Simulation summary

Formula & Space group & Case & Theory & Remark & Result & experimental value \\
\hline
D019 Mg$_{0.25}$Cd$_{0.75}$ & - & lead substitutional on cadmium (Pb$_{Cd}$), on 1 of 18 sublattice sites & AM05 & doubtful: it includes the strain energy of another functional's geometry & substitution energy E$_{sub}$ 0.5 eV & - \\
ZrSnS4 & P2/m & Te substituting for S (next to 1 Sn and 2 Zr), 1 in 16 & PBE+D3(BJ) & - & length of lattice vector a 5.796 angstrom; unit-cell parameter b 3.667 angstrom; lattice constant c 6.435 angstrom; mean dopant–neighbour distance over the 3 closest atoms 2.935 angstrom; relative variation of the volume per atom 2.489 % & - \\
L10 ZnPt & - & (110)-oriented surface, 6.1-Å-thick slab & DFT (PBE) & - & average DOS within approximately ±0.2 eV of the Fermi level 0.387 states/eV per atom & - \\
SnPb$_4$S$_2$Te$_3$ & R$\bar{3}$m, rhombohedral & - & DFT (PBEsol) & doubtful: the gap is so narrow that the bands may be inverted & m$_h$* (harmonic average over directions) 0.077 m_e & - \\
tetrataenite (NiFe) & - & - & r2SCAN meta-GGA & - & net magnetic moment μ 1.8 μB per atom & NiFe (alloy, Fm-3m): saturation moment per atom 1.64 μB (magnetic induction) \\
Ti2SnGeO8 & P-1 & - & DFT (PBEsol) & - & electron band mass 1.05 m_e & - \\
InBP$_2$ & R3m, rhombohedral & neutral phosphorus antisite on the indium site (P$_{In}$), calculated in a cell of 28 atoms & DFT (PBEsol) & - & average outward relaxation of the first-neighbor shell around the defect -0.047 angstrom; greatest distance moved by any host atom 0.168 angstrom & - \\
Ir$_2$RuSi$_6$ & P$\bar{3}$m1, trigonal & - & r2SCAN meta-GGA & - & average DOS within approximately ±0.4 eV of the Fermi level 0.419 states/eV per atom & - \\
NaGeN & P6$_3$mc, hexagonal & (11$\bar{2}$0)-oriented surface, 7.8-Å-thick slab & DFT (PBE) & - & surface energy σ 0.7 J/m² & - \\
In3AlGa2N6 & C2/m & - & PET-OMat-S (machine-learned potential) & - & volume 11 Å3/atom & - \\
4H-SiC & - & gallium substitutional on silicon (Ga$_{Si}$) (site 2 of 2), on 1 of 16 sublattice sites & SCAN & doubtful: it includes the strain energy of another functional's geometry & substitution energy E$_{sub}$ 2.7 eV & - \\
Os$_2$Sc & P6$_3$/mmc, hexagonal & magnesium substitutional on scandium (Mg$_{Sc}$), on 1 of 12 sublattice sites & DFT (PBEsol) & - & average DOS within approximately ±0.4 eV of the Fermi level 0.886 states/eV per atom & - \\
WMo3S3Te5 & P1 & Cl substituting for S (site 3 of 3), 1 in 6 & DFT (PBE) & doubtful: it includes the strain energy of another functional's geometry & substitution energy E$_{sub}$ 1.1 eV & - \\
hcp Sc & - & (10$\bar{1}$0)-oriented surface, 5.7-Å-thick slab & DFT (PBEsol) & - & mean nearest-neighbour distance 3.029 angstrom; film thickness t from the outermost nuclear positions 3.663 angstrom; shortest interatomic distance 2.978 angstrom & - \\
Si4C3Ge & Amm2 & neutral Si vacancy (next to 4 C), 48-atom cell & DFT (PBEsol) & - & average DOS within approximately ±0.4 eV of the Fermi level 0.167 states/eV per atom & - \\
TaNbCN & Pmm2 & - & r2SCAN meta-GGA & - & average DOS within approximately ±0.4 eV of the Fermi level 0.512 states/eV per atom & - \\
ZnSnAs2 & P3m1 & - & DFT-LDA & - & volume 24 Å3/atom & ZnSnAs2 (I-42d): volume 25.04 Å³/atom (diffraction) \\
YNbO4 & P21 & - & r2SCAN meta-GGA & - & length of lattice vector a 5.196 angstrom; unit-cell parameter b 5.193 angstrom; lattice constant c 5.380 angstrom & - \\
Co & Fd$\bar{3}$m, cubic & (001)-oriented surface, 7.6-Å-thick slab & DFT-LDA & - & average DOS within approximately ±0.2 eV of the Fermi level 1.378 states/eV per atom; DOS spin polarization near E$_F$ -74.85 %; highest spin moment of any atom 1.809 Bohr magnetons & - \\
PbS & - & (001)-oriented slab, with a thickness of about 12 Å & rVV10 & - & calculated E$_g$^dir 1.167 eV & - \\
ordered Mg$_{0.25}$Cd$_{0.75}$O & Amm2, orthorhombic & (010)-oriented surface, 13.0-Å-thick slab & DFT (PBEsol) & - & electron affinity 5.0 eV & - \\
SnZrSSe$_3$ & Cm, monoclinic & atomically thin sheet, 2-layer stack & PBE+D3(BJ) & - & mean nearest-neighbour distance 2.633 angstrom; distance between the outermost atomic planes 9.461 angstrom; average interlayer distance d 6.066 angstrom & - \\
InHg$_2$AgY$_4$ & R$\bar{3}$m, rhombohedral & (11$\bar{2}$0)-oriented surface, 10.3-Å-thick slab & PET-MAD-S 1.6 (machine-learned potential) & - & surface energy σ 1.0 J/m² & - \\
ordered Zr$_{0.75}$Ti$_{0.25}$O$_2$ & P$\bar{4}$3m, cubic & - & DFT-LDA & - & volume 10 Å3/atom & - \\